Computed values

- orthorhombic Cr₃B₄ in No. 71: HSEsol spin moment of Cr 2.18 μB
- wolframite NiWO₄: r2SCAN meta-GGA (remark: with HSE06's ε∞) highest phonon at Γ with LO-TO splitting 897 cm⁻¹
- eitelite Na₂Mg(CO₃)₂: MS2 bulk modulus 75 GPa [expt.: bulk modulus 71.1 GPa (single crystal, synchrotron single-crystal XRD in a diamond-anvil cell to 13.7 GPa)]
- demicheleite-(I) (BiSI) in No. 62: BEEF-vdW calculated band gap 1.92 eV [expt.: band gap 1.51 eV (powder, diffuse reflectance)]
- tetragonal Sr₂CuO₂Br₂ in No. 139: HSE06 hybrid DFT formation energy -2.07 eV per atom
- trigonal Ba₃MgNb₂O₉ in No. 164: r2SCAN meta-GGA (remark: of the electrons alone, at long wavelengths) refractive index 2.11, birefringence 0.0317
- orthorhombic Ag₈SiS₆ in No. 33: MS2 (remark: it relaxed far from the starting structure) lattice constant a 14.923 Å, lattice constant b 7.451 Å, lattice constant c 10.459 Å [expt.: a = 15.058, b = 7.436, c = 10.541 Å (298 K, powder XRD, on the paper's own axes)]
- Pd2HfIn in Fm-3m: BLYP volume 18.9 Å³ per atom
- orthorhombic LaGaO₃: LAK elastic constant C33 320 GPa, elastic constant C44 102 GPa, elastic constant C66 106 GPa
- hexagonal CuSe: DFT (PBE) formation energy -0.12 eV per atom [expt.: formation enthalpy -39.5 kJ/mol, or -0.205 eV/atom (298 K)]
- cubic CeOs₄P₁₂ in No. 204: B3LYP isotropic shear modulus 123 GPa, isotropic Young's modulus 298 GPa, isotropic Poisson's ratio 0.209, elastic constant C11 336 GPa, elastic constant C12 88.1 GPa, elastic constant C13 88.1 GPa
- orthorhombic Dy₄GaSbS₉ in No. 41: HSE06, corrected for spin-orbit coupling formation energy -1.72 eV per atom